Calculated properties

NbWCN in P3m1 was studied in GGA-PBEsol, where its formation enthalpy equals -0.51 eV/atom.

Within GGA-PBE, B2 YZn in Pm-3m is found to have an elastic constant C44 of 43.55 GPa, a Poisson's ratio νH in the Hill approximation of 0.268, a longitudinal wave speed cL in a polycrystal of 4.345 km/s, a vt (polycrystal) of 2.446 km/s and a θD^el of 285.2 K. Experimentally, it has a C44 of 47.3 GPa (single crystal, single-crystal measurement) and a Debye temperature of 306.8 K (single crystal, from elastic constants, single-crystal elastic constants).

hexagonal TaVC2 in P-6m2 was studied in GGA-PBE, where its DOS within ~0.2 eV of EF equals 0.584 states/eV per atom and its mean Fermi velocity ⟨vF⟩ equals 4.336 10⁵ m/s.

B3 BeSe was studied in GGA-PBEsol, where its elastic constant C44 equals 66.97 GPa, its Poisson's ratio νH in the Hill approximation equals 0.225, its longitudinal wave speed cL in a polycrystal equals 5.916 km/s, its vt (polycrystal) equals 3.526 km/s and its θD^el equals 452.6 K.